Simulation summary

crystal; space group; case; functional; remark; result; lab value
InAlGaAs2Sb; Cm; -; PBEsol; -; "longitudinal sound speed in the polycrystalline material 4.370 km/s; aggregate shear-wave velocity V_S 2.424 km/s; θ_D from the mean sound velocity 269.4 K"; -
ordered In0.2Ga0.8P0.4Sb0.6; R3m; keeping the InGa4P2As3 lattice; rev-vdW-DF2; -; D(E) averaged from about 0.2 eV below to about 0.2 eV above E_F 0.026 states/eV per atom; -
AuCuHgSiS4; I-4; -; PET-OMAD-S (machine-learned potential); -; volume per atom 20.0 Å³ per atom; -
Pt5Cu; Amm2; -; PBEsol; -; volume per atom 14.6 Å³ per atom; -
BeSiSb2; I-42d; -; r2SCAN; -; "elastic constant C13 39.79 GPa; elastic constant C33 107.3 GPa; elastic constant C44 53.97 GPa; isotropic Poisson ratio (VRH) 0.211; longitudinal sound speed in the polycrystalline material 5.081 km/s; aggregate shear-wave velocity V_S 3.074 km/s"; -
Sb4GaNAs4; I-4; -; r2SCAN; -; computed band gap 0.00 eV; -
In7N2P4As; R3m; under uniaxial strain of -1.5% in the [11-20] direction; r2SCAN; without LO-TO splitting; maximum zone-center phonon frequency (no LO-TO splitting) 517 cm^-1; -
ordered Si0.75Ge0.25TeI; P1; -; HSE06+D3(BJ); -; computed band gap 1.47 eV; -
NiPdZn2As2; P-4m2; -; r2SCAN; without LO-TO splitting; maximum zone-center phonon frequency (no LO-TO splitting) 234 cm^-1; -
L12-ordered Fe3Pt; -; +2.4% equibiaxial strain in (110); MACE-MPA-0 (machine-learned potential); -; softest optical mode frequency at q = 0 (negative if unstable) 118.8 cm^-1; -
Ti6PtSn; Pm-3; -; rSCAN; -; enthalpy of formation -0.51 eV per atom; -
BaSr2Ga4O9; R32; on the lattice of BaSr2In4O9; HSE06; -; computed band gap 2.24 eV; -
YTaAl4; F-43m; -; r2SCAN; -; D(E) averaged from about 0.2 eV below to about 0.2 eV above E_F 0.275 states/eV per atom; -
Mg2HgS3; Cc; -; HSE06; -; computed band gap 2.81 eV; -
Sr2Sb2O2S3; C2/m; -; HSE06; -; computed band gap 1.64 eV; Sr2Sb2O2S3 (P21/c): band gap = 2.44 eV (powder, diffuse reflectance)
OsGa; Pm-3m; keeping the FeGa lattice; r2SCAN+rVV10; -; "D(E) averaged from about 0.2 eV below to about 0.2 eV above E_F 0.599 states/eV per atom; mean Fermi velocity ⟨v_F⟩ 7.263 10⁵ m/s"; -
SrSnSe2; Cm; -; PBEsol; without LO-TO splitting; maximum zone-center phonon frequency (no LO-TO splitting) 161 cm^-1; -
Bi2OS2; P4/nmm; +2% equibiaxial strain in (001); r2SCAN+D3(BJ); without LO-TO splitting; maximum zone-center phonon frequency (no LO-TO splitting) 470 cm^-1; -
MgZnHgCl6; Cm; -; HSE06+D3(BJ); -; enthalpy of formation -1.39 eV per atom; -
ordered Sr0.5Ca0.5HfO3; Pmc21; -; r2SCAN; without LO-TO splitting; maximum zone-center phonon frequency (no LO-TO splitting) 803 cm^-1; -
Na2CaCl4; Cmmm; -; BEEF-vdW; -; enthalpy of formation -2.23 eV per atom; -
VRh2Ga; P4/mmm; -; PET-MAD-S 1.6 (machine-learned potential); -; "Hill-averaged shear modulus G_H 82.47 GPa; Hill-averaged Young's modulus 217.7 GPa; elastic constant C11 316.9 GPa; elastic constant C12 119.8 GPa; elastic constant C13 166.4 GPa; elastic constant C33 275.2 GPa"; -
PtS2Cl2; C2/m; -; HSE06+D3(BJ); -; computed band gap 1.46 eV; -
wurtzite MgSe; P63mc; -; r2SCAN-L; -; computed band gap 3.19 eV; MgSe (zinc blende, F-43m): band gap = 4.05 eV (300 K)
TaWV2S8; Pmm2; -; rVV10; -; net spin moment 0.15 μB per atom; -
Rb3AuBr2; Immm; -; vdW-DF2; -; hole effective mass (harmonic mean over directions) 1.874 mₑ; -
Pd3Au3Cu3In2Sn; P-1; -; PBEsol; -; volume per atom 15.8 Å³ per atom; -
gold (Au); R-3m; -; PBEsol; -; ρ × λ parallel to the c axis 8.989 10⁻¹⁶ Ω m²; -
ordered Cd0.25Zn0.5Hg0.25Se0.25Te0.75; Cm; +1% equibiaxial strain in (001); Stillinger-Weber (force field); without LO-TO splitting; maximum zone-center phonon frequency (no LO-TO splitting) 286 cm^-1; -
Nb4InC2S; P-6m2; -; PBEsol; -; enthalpy of formation -0.74 eV per atom; -
ordered AgCa0.5Sr0.5Cl3; R3; -; MACE-MPA-0 (machine-learned potential); without LO-TO splitting; maximum zone-center phonon frequency (no LO-TO splitting) 218 cm^-1; -
ordered MgTaI0.5Br3.5; Cm; -; r2SCAN+D3(BJ); -; mean bond length between the Ta site and its 6 nearest neighbours 2.692 Å; -